Calculations on orthorhombic TiSnO4 in Pnc2, no. 30 (under uniaxial strain of -2.4% in the [010] direction) with PET-MAD-S 1.6 (machine-learned potential) yield a volume per atom of 11.0 A^3/atom.
With PBE+U, we obtain for NaTiMn2F10 in Fdd2 a volume per atom of 15.0 A^3/atom.
Calculations on orthorhombic Y3Sc3FeSb2 in Amm2, no. 38 (under uniaxial strain of -1% in the [010] direction) with PBEsol yield a N(E) within ~0.2 eV of EF of 1.008 states/eV per atom, a strain energy of 0.616 meV/atom and a uniaxial stress (tension positive) of -0.833 GPa.
With AM05, we obtain for TlInN2 in Cm (+4.5% shear strain between [001] and [010]) a strain energy of 4.747 meV/atom and a τ_shear of 2.059 GPa.
With LDA, we obtain for tetragonal NdAlGe in I41md, no. 109 (+2.4% biaxial strain parallel to (001)) a relative change in the (001) interplanar spacing of -1.775 %.
With HSE06@PBE, we obtain for PbO in Cmce a calculated direct gap Eg,dir of 2.634 eV. In experiments on PbO (P4/nmm), the smallest direct gap is 2.84 eV (300 K, optical absorption).
Calculations on tetragonal V3AgZn8 in P4/mmm, no. 123 with MACE-MPA-0 (machine-learned potential) yield a heat of formation of 0.04 eV/atom.
With r2SCAN, we obtain for orthorhombic BaSnTi2O6 in Amm2, no. 38 a mass density of 5.765 g/cc, a mean nearest-neighbor separation of 1.989 angstrom, a lattice parameter along the a axis of 7.817 angstrom, a b-axis lattice constant of 5.671 angstrom, a unit-cell edge length c of 5.819 angstrom and an avg. NN distance at the Sn site (12 neighbors) of 2.840 angstrom.
With PET-MAD-S 1.6 (machine-learned potential), we obtain for tetragonal Pb2SSe in P4/nmm, no. 129 a heat of formation of -0.69 eV/atom.
Calculations on IrNi2Cu2 in I4/mmm with PET-OMat-S (machine-learned potential) yield a lowest zone-centre optic mode frequency (negative when imaginary) of 83.76 cm-1.
Calculations on a 2D slab of WV2MoO10 (-0.5% in-plane biaxial strain) with PBE yield a mean nearest-neighbor separation of 1.719 angstrom, a vertical distance between the top and bottom atoms of 6.391 angstrom, a shortest bond length from W to its first coordination sphere of 1.783 angstrom and a longest W–neighbour distance in the first coordination sphere of 1.783 angstrom.
Calculations on α2-Ti3Ga (under uniaxial strain of -0.75% in the [11-20] direction) with PET-MAD-S 1.6+D3(BJ) (machine-learned potential) yield a volume per atom of 15.9 A^3/atom. Experimentally, unstrained Ti3Ga (P63/mmc) has a volume of 16.54 Å³/atom (diffraction).